{"compound": "ThCdNAs", "space_group": "R-3m, No. 166", "system": "+0.75% strain applied along the [11-20] axis", "method": "r2SCAN", "volume per atom [A^3/atom]": 21.0}
{"compound": "W2MnCr3", "space_group": "Amm2, No. 38", "method": "optB88-vdW", "average DOS within approximately ±0.2 eV of the Fermi level [states/eV per atom]": 0.993}
{"compound": "Cu2HgGeSSe3", "space_group": "Cm, No. 8", "method": "PET-MAD-S 1.6 (machine-learned potential)", "Hill shear modulus [GPa]": 23.89, "E_VRH [GPa]": 63.32, "Poisson's ratio (Hill)": 0.325, "isotropic aggregate VP [km/s]": 3.854, "aggregate shear-wave velocity VS [km/s]": 1.962, "ΘD (elastic) [K]": 232.3}
{"compound": "chalcopyrite AgGaTe2", "method": "HSE06", "volume per atom [A^3/atom]": 30.8, "measured": "volume 29.51 Å³/atom (diffraction)"}
{"compound": "Ag2ZnSiS2Te2", "space_group": "C2, No. 5", "method": "LDA", "calculated VBM–CBM gap [eV]": 0.49}
{"compound": "Sc3SnO", "space_group": "Pm-3m", "method": "AM05", "average DOS within approximately ±0.2 eV of the Fermi level [states/eV per atom]": 0.949}
{"compound": "K2BaTa2O7", "space_group": "I4/mmm, No. 139", "system": "external pressure of 16 GPa", "method": "PBEsol", "remark": "without LO-TO splitting", "ω_max(Γ) [cm^-1]": 871}
{"compound": "LiScAlBiO6", "space_group": "R3", "system": "+3% uniaxial strain along [1-100]", "method": "PBEsol", "frequency of the lowest Γ-point optical mode (negative values denote imaginary frequencies) [cm^-1]": 164.8}
{"compound": "Ir5Al4Ge", "space_group": "P4/mmm, No. 123", "system": "uniaxially strained by +2% along [110], zero transverse strain", "method": "PBEsol", "remark": "doubtful", "average DOS within approximately ±0.2 eV of the Fermi level [states/eV per atom]": 0.351}
{"compound": "cubic SnP", "method": "HSE12s", "calculated VBM–CBM gap [eV]": 0.00}
{"compound": "MgCeSn", "space_group": "I4/mmm, No. 139", "system": "+2% biaxial strain parallel to (100)", "method": "PBEsol", "average DOS within approximately ±0.2 eV of the Fermi level [states/eV per atom]": 2.920, "spin polarization P close to the Fermi level [%]": 77.62, "maximum local spin moment [μ_B]": 0.794, "elastic strain energy [meV/atom]": 6.447, "mean biaxial stress (tension positive) [GPa]": 1.879, "measured": "unstrained MgCeSn (Pnma): ordered moment 1.45 μB (for Ce, 2 K, neutron powder diffraction)"}
{"compound": "BaSrCoPdN", "space_group": "Imma, No. 74", "method": "PBEsol", "compression modulus [GPa]": 73}
{"compound": "SrTa2Si2C", "space_group": "P4/mmm, No. 123", "method": "MACE-MPA-0 (machine-learned potential)", "elastic modulus C44 [GPa]": 53.54, "Poisson's ratio (Hill)": 0.279, "isotropic aggregate VP [km/s]": 5.196, "aggregate shear-wave velocity VS [km/s]": 2.877, "ΘD (elastic) [K]": 364.3}
{"compound": "Sc2InN3", "space_group": "P-3m1", "system": "+0.5% uniaxial strain along [0001]", "method": "GW (G0W0 from r²SCAN)", "calculated VBM–CBM gap [eV]": 2.05}
{"compound": "SrCo2Ge2", "space_group": "I4/mmm", "method": "r²SCAN+rVV10", "E_form [eV/atom]": -0.38}
{"compound": "MgZn5O6", "space_group": "P-3m1, No. 164", "system": "uniaxially strained by +1% along [0001], zero transverse strain", "method": "r2SCAN", "elastic strain energy [meV/atom]": 0.976, "uniaxial stress σ (positive in tension) [GPa]": 3.228}
{"compound": "Ag3In", "space_group": "P-6m2, No. 187", "method": "GAM", "calculated VBM–CBM gap [eV]": 0.00}
{"compound": "YNi2Si2", "space_group": "I4/mmm, No. 139", "system": "-1% biaxial strain parallel to (110)", "method": "r²SCAN+SOC", "volume per atom [A^3/atom]": 14.6, "measured": "unstrained YNi2Si2 (I4/mmm): volume 14.97 Å³/atom (diffraction)"}
{"compound": "Sr2Ag3In", "space_group": "Cm, No. 8", "system": "external pressure of 3 GPa", "method": "r2SCAN", "remark": "without LO-TO splitting", "ω_max(Γ) [cm^-1]": 154}
{"compound": "Hf4NbMoC6", "space_group": "C2/m, No. 12", "method": "r²SCAN+SOC", "volume per atom [A^3/atom]": 11.8}
{"compound": "Mg2CdO3", "space_group": "Immm, No. 71", "method": "PBEsol", "calculated direct band gap [eV]": 0.734}
{"compound": "ordered AlP0.75As0.25", "space_group": "R3m, No. 160", "method": "LAK", "E_form [eV/atom]": -0.71}
{"compound": "WTiSe3Te", "space_group": "P3m1", "system": "-1.5% biaxial strain in the (0001) plane", "method": "optB88-vdW", "average DOS within approximately ±0.4 eV of the Fermi level [states/eV per atom]": 0.449}
{"compound": "InAl2N3", "space_group": "P-3m1", "system": "at 12 GPa", "method": "PBEsol on HSE06 bands + SOC", "directionally averaged electron mobility at 300 K [cm²/Vs]": 496.4, "electron mobility in the ab plane at 300 K [cm²/Vs]": 468.6, "μe along c at 300 K [cm²/Vs]": 552.2, "p-type carrier mobility at 300 K (orientational average) [cm²/Vs]": 53.48, "300 K ab-plane hole mobility μh [cm²/Vs]": 36.83, "mobility of holes in the c direction at 300 K [cm²/Vs]": 86.79}